Simulation summary

[PBE] yttrium orthoaluminate (No. 167): volume = 10.4 Å³ per atom; vs experiment: YAlO3 (P63/mmc): volume 12.34 Å³/atom (diffraction)
[CHGNet 0.3.0 (machine-learned potential)] Mg2ZnO3 (No. 164): volume = 9.8 Å³ per atom
[r2SCAN] chalcopyrite silver indium selenide (No. 122): volume = 28.1 Å³ per atom; vs experiment: volume 27.27 Å³/atom (diffraction)
[BLYP] sphalerite (zinc sulfide): volume = 21.6 Å³ per atom; vs experiment: volume 19.84 Å³/atom (diffraction)
[MACE-MPA-0+D3(BJ) (machine-learned potential)] ordered Mg0.5Zn0.5Sn0.5Si0.5O3 (No. 146): volume = 10.3 Å³ per atom
[LDA] ZrPtSi2 (Pmma): volume = 15.9 Å³ per atom
[r2SCAN] ordered AuAl0.5Ga1.5 (No. 224): volume = 18.5 Å³ per atom
[PET-OMAD-S (machine-learned potential)] WC-type tantalum carbide (No. 187): volume = 11.3 Å³ per atom; vs experiment: TaC (Fm-3m): volume 11.04 Å³/atom (diffraction)
[PBE+D3(BJ)] Bi2As2Se3Te3 (Pm): volume = 27.8 Å³ per atom
[PBEsol] ordered Sn0.5Ge0.5 (No. 194): volume = 23.4 Å³ per atom
[SevenNet-0 (machine-learned potential)] ordered AgInSe0.5S1.5 (No. 5): volume = 26.2 Å³ per atom
[MACE-MPA-0 (machine-learned potential)] ZrTi2N3 (I4/mmm): volume = 10.7 Å³ per atom
[r2SCAN] tetragonal strontium titanate: volume = 12.0 Å³ per atom; vs experiment: volume 11.84 Å³/atom (diffraction)
[PBE+D3(BJ)] 1T-tin disulfide: volume = 22.5 Å³ per atom
[PET-MAD-S 1.6 (machine-learned potential)] Sn2CGe (R3m): volume = 21.9 Å³ per atom
[Stillinger-Weber (force field)] ordered Cd0.5Zn0.5Se0.5Te0.5 (No. 156): volume = 28.1 Å³ per atom
[PBEsol] SrZn2Sb2 (P-3m1): volume = 26.5 Å³ per atom; vs experiment: volume 27.06 Å³/atom (diffraction)
[PBEsol] hexagonal lithium antimonide (No. 194): volume = 19.4 Å³ per atom; vs experiment: volume 19.88 Å³/atom (diffraction)
[PBEsol] ordered Sn0.5Si0.5O2 (No. 65): volume = 10.0 Å³ per atom
[SevenNet-0 (machine-learned potential)] TiTaCo6 (No. 123): volume = 11.8 Å³ per atom
[MACE-MPA-0 (machine-learned potential)] GeC2O6 (C222): volume = 10.8 Å³ per atom
[PBEsol] A-type lutetium oxide: volume = 12.5 Å³ per atom; vs experiment: Lu2O3 (I213): volume 14.02 Å³/atom (diffraction)
[GFN1-xTB (tight binding)] In2AlGaN4 (Pm): volume = 14.8 Å³ per atom
[MACE-MPA-0+D3(BJ) (machine-learned potential)] La4Sc3InO12 (No. 2): volume = 13.5 Å³ per atom
[LDA] wurtzite gallium phosphide (No. 186): volume = 20.1 Å³ per atom; vs experiment: GaP (F-43m): volume 20.24 Å³/atom (diffraction)
[LDA] wurtzite Si0.5Ge0.5 (No. 186): volume = 20.6 Å³ per atom
[LDA] alpha-quartz germanium dioxide (No. 152): volume = 12.9 Å³ per atom; vs experiment: volume 13.54 Å³/atom (298 K, diffraction)
[PET-OMat-S+D3(BJ) (machine-learned potential)] ordered W0.5Mo0.5Se2 (No. 51): volume = 19.9 Å³ per atom
[SevenNet-l3i5 (machine-learned potential)] PtNi2 (Immm): volume = 12.6 Å³ per atom
[r2SCAN+D3(BJ)] Rh2O3(II)-type indium oxide: volume = 12.2 Å³ per atom; vs experiment: In2O3 (R-3c): volume 12.61 Å³/atom (diffraction)
[r2SCAN+SOC] vacancy-ordered double perovskite cesium hexachloroplatinate: volume = 30.7 Å³ per atom; vs experiment: volume 29.41 Å³/atom (diffraction)
[PBEsol] ordered In0.6Al0.2Ga0.2N (No. 8): volume = 13.5 Å³ per atom